HSE06@PBE predicts that SnGeSi2O8 (P1) ((001) in-plane biaxial strain of +3%) has a calculated energy band gap of 4.89 eV. hybrid DFT (HSE06) predicts that PdWS3Se (P3m1) (P = 4.5 GPa) has a calculated energy band gap of 0.00 eV. DFT (PBEsol) predicts that CsLa2CAs (P4mm) has a calculated energy band gap of 0.00 eV. LAK gives K2NiF4-type Sr2MnO4 (under uniaxial strain of +2% in the [110] direction) a calculated energy band gap of 1.23 eV. DFT (PBE) gives Nb4W3Mo (Pm) ((001) in-plane biaxial strain of -4.5%) a calculated energy band gap of 0.00 eV. HSE06@PBE predicts that hexagonal Ge2Bi2Te5 (P-3m1) ((0001) in-plane biaxial strain of -1%) has a calculated energy band gap of 0.99 eV. DFT (PBE) predicts that ScBa2TaO6 (Amm2) has a calculated energy band gap of 1.47 eV. As measured, ScBa2TaO6 (Fm-3m) has a band gap of 4.66 eV (powder, diffuse reflectance). HSE03 predicts that Ca2SbTaO6 (I4/m) has a calculated energy band gap of 2.44 eV.